Computed values

1. Ta3NiSi4 [#6], -4.5% biaxial strain in the (001) plane: SCAN theoretical band gap 0.0 eV
2. wurtzite beryllium telluride: HSE03 theoretical band gap 2.7 eV; vs experiment: BeTe (F-43m): band gap = 2.8 eV
3. ZrSnS4, nanosheet, on the lattice of ZrSnSe4: r2SCAN theoretical band gap 0.7 eV
4. cubic barium tin oxide [#221]: rSCAN theoretical band gap 1.4 eV; vs experiment: band gap = 2.99 eV (cubic perovskite, single crystal, 297 K, indirect, optical transmission)
5. FeSi-type ruthenium monosilicide: r2SCAN theoretical band gap 0.3 eV; vs experiment: band gap = 0.31 eV (activated resistivity)
6. 4H-germanium, +1% biaxial strain in the (0001) plane: PBE theoretical band gap 0.0 eV
7. WReS2Se2 [Pm], +4.5% biaxial strain in the (001) plane, other dimensions held: LDA theoretical band gap 0.0 eV
8. TiSiO4 (titanium orthosilicate) [#5], +1.5% biaxial strain in the (001) plane, other dimensions held: HSEsol theoretical band gap 5.3 eV
9. Al2InGa3N3P3 [#157]: LDA theoretical band gap 0.0 eV
10. rhombohedral BTO, -1.6% biaxial strain in the (10-10) plane: HSE06 theoretical band gap 3.6 eV; vs experiment: unstrained BaTiO3 (perovskite, P4mm): band gap = 3.3 eV (approximate)
11. ZnCdGaAl3O8 [#160]: PBE theoretical band gap 2.9 eV
12. CdSe [F-43m], on the lattice of CdS: PBEsol theoretical band gap 0.7 eV; vs experiment: unstrained CdSe (zincblende, F-43m): band gap = 1.7 eV (300 K)
13. rutile NiF2 [P42/mnm], +0.8% biaxial strain in the (001) plane: HSE06 theoretical band gap 6.0 eV; vs experiment: unstrained NiF2 (P42/mnm): band gap = 9.0 eV
14. zinc-blende indium(III) arsenide [#216], +1% uniaxial strain along [001]: HSE03 theoretical band gap 0.3 eV; vs experiment: unstrained InAs (zinc blende, F-43m): band gap = 0.36 eV
15. wurtzite copper iodide: GW (G0W0@LDA) theoretical band gap 2.0 eV; vs experiment: CuI (F-43m): band gap = 2.95 eV (298 K)
16. α-cristobalite silicon dioxide [#92]: HSE06@PBE theoretical band gap 7.3 eV; vs experiment: SiO2 (amorphous, fused silica): band gap = 8.9 eV
17. cubic tungsten(VI) oxide, +2.4% biaxial strain in the (001) plane, other dimensions held: GW (G0W0@LDA) theoretical band gap 1.0 eV; vs experiment: unstrained WO3 (monoclinic, P21/c): band gap = 2.8 eV
18. Bi3SbSeTe5 [#8], +1% biaxial strain in the (100) plane: HSE06@PBE theoretical band gap 0.4 eV
19. Rb2DyCuCl6 [#225]: LDA theoretical band gap 0.0 eV
20. YScInN3 [#156], -1% uniaxial strain along [0001]: GW (G0W0@PBE) theoretical band gap 2.0 eV
21. Si2GeSn [P3m1], -4.5% biaxial strain in the (0001) plane: PBEsol theoretical band gap 0.0 eV
22. Ge2SiN4 [#9]: HSE06@PBE theoretical band gap 4.2 eV
23. Ba2TiPbO6 [#225]: revPBE theoretical band gap 0.8 eV
24. MgSn5O6 [Pm], at 7.5 GPa: PBE+D3(BJ) theoretical band gap 0.2 eV
25. Ba2SrTi3O9 [#8], +1% biaxial strain in the (001) plane: rSCAN theoretical band gap 2.6 eV
26. Sr3Ir2O7 [#12]: r2SCAN theoretical band gap 0.0 eV; vs experiment: Sr3Ir2O7 (tetragonal Ruddlesden-Popper n=2, Ccce): band gap = 0.13 eV (quoted earlier experiment)
27. ordered PbS0.75Se0.25 [#65]: HSE06 theoretical band gap 0.9 eV
28. CoPtPd [#156]: PW91 theoretical band gap 0.0 eV
29. cubic BZO [#221]: GW (G0W0@PBE) theoretical band gap 4.5 eV; vs experiment: band gap = 5.0 eV (perovskite, powder, optical spectroscopy)
30. Pb2MoWO8 [#82]: HSE06@PBE theoretical band gap 4.0 eV
31. HfAsI [#156]: GW (G0W0@PBE) theoretical band gap 1.7 eV
32. Mg6SeTe5 [#65], +0.8% biaxial strain in the (001) plane: HSE06@PBE theoretical band gap 1.2 eV